DFT results

r2SCAN run on ZrTi3Co2Ni2Ge4 (Pm), at 3 GPa finished: density of states N(E) averaged over approximately E_F ± 0.4 eV = 0.679 states/eV per atom
r2SCAN run on Ru2PtNiSi4 (Amm2) finished: atomic volume = 13.0 Å³ per atom
BEEF-vdW run on sodium mercury gallium sulfide (NaHg2GaS4) (P1, No. 1) finished: harmonic mean of the directional hole effective masses = 0.451 m0
optB88-vdW+SOC run on α-Fe2O3, under 2.5 GPa (remark: doubtful: the result may owe much to the strain of another method's geometry) finished: density of states N(E) averaged over approximately E_F ± 0.2 eV = 0.816 states/eV per atom, highest spin magnetic moment among all atomic sites = 0.929 μB, largest absolute orbital contribution to an atom's magnetic moment = 0.041 μB [experiment: Fe2O3 (α, corundum, R-3c) at ambient pressure: ordered moment = 5 μB (for Fe, approximate, neutron diffraction)]
MACE-MPA-0 (machine-learned potential) run on palladium vanadium germanide (PdV7Ge4) (P-3m1, No. 164) finished: heat of formation = -0.25 eV per atom
HSE06+D3 run on C6H4F8N2O6 (P-1, No. 2) finished: calculated minimum direct energy gap = 6.430 eV
r2SCAN run on ScMnAl intermetallic (Imma, No. 74) (remark: doubtful: it includes the strain energy of another functional's geometry) finished: heat of formation = -0.35 eV per atom
PET-OMat-S (machine-learned potential) run on SnMgC2N4 (R-3m, No. 166) finished: Voigt–Reuss–Hill shear modulus = 11.23 GPa, E_VRH = 31.97 GPa, C11 = 67.97 GPa, C12 = 54.46 GPa, C13 = 59.47 GPa, C33 = 219.3 GPa
MGGAC run on cubic Hf3N4 (I-43d), +1.2% uniaxial strain along [111] finished: harmonic mean of the directional hole effective masses = 0.527 m0
SCAN run on Ag4Cd2SnGeS8 (Pm), at 1.5 GPa finished: calculated VBM–CBM gap = 0.85 eV
AM05 run on K2AlGaSe4 (P1) (remark: doubtful: it includes the strain energy of another functional's geometry) finished: heat of formation = -1.08 eV per atom
PBEsol run on Pt4PdNi5 intermetallic (P4/mmm, No. 123) (remark: without LO-TO splitting) finished: top zone-centre optical mode = 252 cm^-1
r2SCAN run on MgLaNi2Ga2 intermetallic (P-3m1, No. 164) finished: atomic volume = 18.0 Å³ per atom
BEEF-vdW run on MoP2 (Cmc21) finished: density of states N(E) averaged over approximately E_F ± 0.2 eV = 0.175 states/eV per atom
PBEsol run on BaCdO2 (P4/mmm) finished: atomic volume = 17.1 Å³ per atom [experiment: BaCdO2 (Pnma): volume = 16.86 Å³/atom (diffraction)]
LDA run on CF5NS2 (P-1, No. 2), (100) plane strained biaxially by +1% (remark: doubtful) finished: average electron effective mass = 5.03 m0
TM run on Be4NaAs2P (C2/m, No. 12) finished: calculated VBM–CBM gap = 0.00 eV
PBEsol run on ordered SnHgSe0.5Te1.5 (C2/m, No. 12) finished: density of states N(E) averaged over approximately E_F ± 0.2 eV = 0.356 states/eV per atom
LDA run on VF3 (Pm-3m), spins up-up-down-down finished: density of states N(E) averaged over approximately E_F ± 0.4 eV = 0.636 states/eV per atom, highest spin magnetic moment among all atomic sites = 1.429 μB, ΔE vs. the state converged from a ferromagnetic initial guess = 7.373 meV per V atom
HSE06 run on PbAg2SiO4 (I-4, No. 82), under 4 GPa finished: unit cell dimension a = 6.096 angstrom, unit-cell edge length c = 6.023 angstrom, density ρ = 7.641 g/cc, average nearest-neighbor distance = 1.922 angstrom, minimum first-shell distance around Pb = 2.425 angstrom, maximum distance from Pb to its first-shell neighbors = 2.425 angstrom
r2SCAN run on CaLaScCu6 intermetallic (P6/mmm, No. 191) (remark: without LO-TO splitting) finished: top zone-centre optical mode = 248 cm^-1
r2SCAN run on beta-Nb2C (P-31m), at 9 GPa finished: density of states N(E) averaged over approximately E_F ± 0.2 eV = 0.392 states/eV per atom
r2SCAN run on LaPtAuAl2 intermetallic (P4/nmm, No. 129) finished: heat of formation = -1.04 eV per atom
LDA run on W2Sn3SSe9 (P3m1) finished: density of states N(E) averaged over approximately E_F ± 0.4 eV = 0.299 states/eV per atom
mBJ run on scheelite-type CaMoO4 (I41/a) (remark: doubtful) finished: harmonic mean of the directional hole effective masses = 2.658 m0
AM05 run on wurtzite HgSe finished: atomic volume = 29.7 Å³ per atom [experiment: HgSe (F-43m): volume = 28.15 Å³/atom (diffraction)]
MACE-MPA-0 (machine-learned potential) run on yttrium manganese platinum phosphide (YMnPtP2) (I-4m2, No. 119) (remark: without LO-TO splitting) finished: top zone-centre optical mode = 295 cm^-1
HSE06+D3 run on Kr (Im-3m, No. 229) finished: calculated minimum direct energy gap = 8.634 eV [experiment: Kr (solid, Fm-3m): band gap = 11.7 eV (20 K, optical absorption)]
DD-PBE0 run on NbRb3SeTe3 (R3m, No. 160) finished: calculated minimum direct energy gap = 2.341 eV
optB88-vdW run on Ga6NP4As (P3m1, No. 156), under 7.5 GPa finished: calculated VBM–CBM gap = 0.00 eV
PBEsol run on Cr4Al11 intermetallic (P-1, No. 2), under 12 GPa (remark: doubtful: the cells may differ in a second way, such as a distortion that only some of them made, so their differences needn't come from the stated change) finished: magnetization M = 0.00 μ_B/atom
LMBJ run on S2As2O9 (P21/c), at 1.5 GPa finished: harmonic mean of the directional hole effective masses = 2.592 m0